Computed values

Experiment gives CuAl (C2/m) a volume of 14.03 Å³/atom (diffraction). CuAl (space group P4/nmm, #129) was studied in DFT-PBEsol, where its mean atomic volume equals 13 Å³/atom. Within RPBE, AlCu<sub>2</sub>Pt (space group P-3m1, #164) is found to have a DOS within ~0.2 eV of E<sub>F</sub> of 0.432 states/eV per atom and an average v<sub>F</sub> of 6.046 10⁵ m/s.